{"compound": "TiMo2ReS8", "space_group": "P3m1, trigonal", "method": "PBE+D3(BJ)", "volume [Å³/atom]": 17.4}
{"compound": "KLaRu2O6", "space_group": "P4/mmm, tetragonal", "system": "-1.2% strain applied along the [001] axis", "method": "DFT-PBE", "volume [Å³/atom]": 12.4}
{"compound": "Ga3SbB2N6", "space_group": "P3m1, trigonal", "system": "keeping the Ga3AlB2N6 lattice", "method": "rev-vdW-DF2", "mean distance to the nearest neighbour [Å]": 1.861, "mean distance from the Sb site to its 4 nearest neighbours [Å]": 2.294}
{"compound": "HfSe2", "system": "sheet, on the lattice of HfS2", "method": "DFT-r2SCAN", "mean distance to the nearest neighbour [Å]": 2.649, "height between the outermost atoms [Å]": 3.209, "mean distance from the Se site to its 3 nearest neighbours [Å]": 2.649}
{"compound": "ScLiSTe", "space_group": "Pmm2, orthorhombic", "method": "DFT-r2SCAN", "energy of formation [eV/atom]": -1.53}
{"compound": "Li2PdO2", "space_group": "Immm, orthorhombic", "method": "DFT (LDA)", "calculated smallest direct gap [eV]": 1.597}
{"compound": "Sr2CrHfO6", "space_group": "Fm-3m, cubic", "method": "DFT-PBEsol", "energy of formation [eV/atom]": -3.00}
{"compound": "zinc-blende GaSb", "system": "+2.4% biaxial strain in (110), no Poisson relaxation", "method": "PBE+D4", "remark": "doubtful: the pseudopotential, basis or grid may have caused an error", "lowest optical phonon at the zone centre (negative if imaginary) [cm⁻¹]": 215.8}
{"compound": "pyrochlore Y2Mn2O7", "method": "DFT-PBEsol", "mean electron mass [m_e]": 0.85}
{"compound": "GeBi2Te4", "system": "two-dimensional crystal", "method": "GLLB-SC", "mean electron mass [m_e]": 0.12}
{"compound": "BaAlSiH", "space_group": "P3m1", "system": "+3% biaxial strain in the (10-10) plane, other dimensions held", "method": "DFT-PBEsol", "mean distance to the nearest neighbour [Å]": 2.160, "shortest distance from H to its first shell of neighbours [Å]": 1.760, "longest distance from H to its first shell of neighbours [Å]": 1.760}
{"compound": "KLiNb2O6", "space_group": "R32, rhombohedral", "system": "at p = 6 GPa", "method": "DFT-PBE", "volume [Å³/atom]": 11.8}
{"compound": "CuF", "space_group": "P6_3mc, hexagonal", "method": "DFT-PBEsol", "volume [Å³/atom]": 11.1}
{"compound": "LuTaO4", "space_group": "P-4m2, tetragonal", "method": "DFT (LDA)", "volume [Å³/atom]": 10.6, "observed": "LuTaO4 (P2/c): volume = 11.92 Å³/atom (diffraction)"}
{"compound": "AlSc3O6", "space_group": "R3, rhombohedral", "system": "ε = +3% along [0001], all other strain components zero", "method": "DFT-PBE", "mean distance to the nearest neighbour [Å]": 2.009, "shortest distance from Sc to its first shell of neighbours [Å]": 2.051, "longest distance from Sc to its first shell of neighbours [Å]": 2.262}
{"compound": "CdPbO2", "system": "sheet", "method": "MS2", "hole mass (harmonic mean over directions) [m_e]": 0.567}